Calculated properties

Calculations on hexagonal AuLi [P6₃/mmc] with r²SCAN yield a mean atomic volume of 18.5 Å³/atom. Calculations on hexagonal Ta₂MoN₃ [P6̄] with r²SCAN yield a mean atomic volume of 11.2 Å³/atom. Calculations on trigonal Hf₂TiSi₃ [P3̄m1] with vdW-DF-cx yield a mean atomic volume of 17.8 Å³/atom. Calculations on tetragonal TaHfN [P4/nmm] with r²SCAN yield a mean atomic volume of 14.4 Å³/atom. Calculations on Co2ZrSi2 [I4/mmm] (at 5 GPa) with PBEsol yield a mean atomic volume of 12.8 Å³/atom. With PET-OMat-S (machine-learned potential), we obtain for trigonal InAl₂Sb₃ [P3m1] a mean atomic volume of 32.2 Å³/atom. With LDA, we obtain for diamond (carbon) (-1% biaxial strain in the (001) plane) a mean atomic volume of 5.4 Å³/atom. When unstrained C (Fd-3m) is measured, the volume is 5.67 Å³/atom (diffraction). With PBE, we obtain for face-centered cubic silver a mean atomic volume of 17.9 Å³/atom. Experiment gives it a volume of 17.05 Å³/atom (293 K, diffraction).